* CsCl-type RuTi: GGA-PBEsol (remark: without LO-TO splitting) highest phonon wavenumber at q = 0 (without LO–TO splitting) 231 1/cm
* rock-salt AgCl, +1.5% [110] uniaxial strain: GGA-PBEsol (remark: without LO-TO splitting) highest phonon wavenumber at q = 0 (without LO–TO splitting) 121 1/cm; vs experiment: unstrained AgCl (Fm-3m): highest zone-centre phonon 105 cm⁻¹ (290 K, far-infrared reflection)